First-principles data

At the r²SCAN+rVV10 level, cubic ZrOS (110) deposited on cubic CsHgF3 (110) shows a W_sep of 1.46 J m-2, a shortest nearest-neighbour distance across the interface of 2.01 angstrom and an interfacial dipole energy of 0.604 eV.
At the r²SCAN+rVV10 with HSE06 band edges level, the tetragonal LuVO4 (110)/tetragonal SnO2 (100) heterointerface, coincidence cell 2 shows a valence band offset E_v(LuVO4) − E_v(SnO2) of -0.354 eV and a conduction band offset E_c(LuVO4) − E_c(SnO2) of 1.21 eV.
According to r²SCAN+rVV10, trigonal IrGe4 (10-11) deposited on cubic ZrN (100) has a W_sep of 1.93 J m-2, a shortest nearest-neighbour distance across the interface of 2.51 angstrom and a contact potential across the interface of 2.53 eV.
According to r²SCAN+rVV10, bcc Nb (110) deposited on hexagonal VP (10-10) has a W_sep of 4.26 J m-2, a shortest nearest-neighbour distance across the interface of 2.40 angstrom and a contact potential across the interface of -0.118 eV.
According to r²SCAN+rVV10 with HSE06 band edges, the hexagonal WS2 (0001)/fluorite CaF2 (111) heterointerface has a valence band offset E_v(WS2) − E_v(CaF2) of 4.08 eV and a conduction band offset E_c(WS2) − E_c(CaF2) of -3.91 eV.
According to r²SCAN+rVV10, trigonal Ag2F (10-10) deposited on cubic GeTe (100) has a shortest nearest-neighbour distance across the interface of 1.92 angstrom and an interfacial dipole energy of 0.507 eV.
According to r²SCAN+rVV10, I-42d CuGaTe2(110) on F-43m ZnTe(110) has a W_sep of 0.902 J m-2, a shortest nearest-neighbour distance across the interface of 2.55 angstrom and an interfacial dipole energy of 0.0417 eV.
At the r2SCAN meta-GGA level, the Hf3Co–amorphous Al2O3 interface (remark: a learned potential made the glass) shows a work function of the separated electrode of 3.48 eV and an unrelaxed work of adhesion of 3.20 J m-2.
At the r²SCAN+rVV10 level, rhombohedral SrSn2As2 (0001) deposited on rhombohedral Ti5Al2C3 (0001) shows a W_sep of 1.90 J m-2, a shortest nearest-neighbour distance across the interface of 2.71 angstrom and a contact potential across the interface of -1.18 eV.
At the r²SCAN+rVV10 level, Fd-3m Ge(100) on P63mc BeO(10-10) shows a W_sep of 0.695 J m-2, a shortest nearest-neighbour distance across the interface of 2.10 angstrom and an interfacial dipole energy of 0.837 eV.
At the r2SCAN meta-GGA level, Li2AcPd3 (space group P6/mmm) shows a shear modulus of 29 GPa and a tensile modulus of 78 GPa.
At the r²SCAN with HSE06 band edges level, Ga3Ru on amorphous HfO2 (remark: a learned potential made the glass; doubtful) shows a p-type Schottky barrier of 3.93 eV.
At the r²SCAN+rVV10 with HSE06 band edges level, the tetragonal RbN3 (001)/tetragonal CdZnTe2 (001) [zincblende (100)] heterointerface shows a valence band offset E_v(RbN3) − E_v(CdZnTe2) of -1.70 eV and a conduction band offset E_c(RbN3) − E_c(CdZnTe2) of 2.33 eV.
According to r²SCAN+rVV10, P-4m2 AlInAs2(100) [zincblende (110)] on F-43m TiCoSb(110) has a W_sep of 2.34 J m-2, a shortest nearest-neighbour distance across the interface of 2.36 angstrom and an interfacial dipole energy of 0.128 eV.
In experiments on Ba2Nb5O9 (P4/mmm), the volume is 13.29 Å³/atom (diffraction). According to r2SCAN meta-GGA, Ba2Nb5O9 (space group P4/mmm) has a V/N of 13.4 A^3/atom.
According to r²SCAN+rVV10, Pbcn Mo2C(010) on F-43m BN(110) has a shortest nearest-neighbour distance across the interface of 1.74 angstrom and an interfacial dipole energy of -1.04 eV.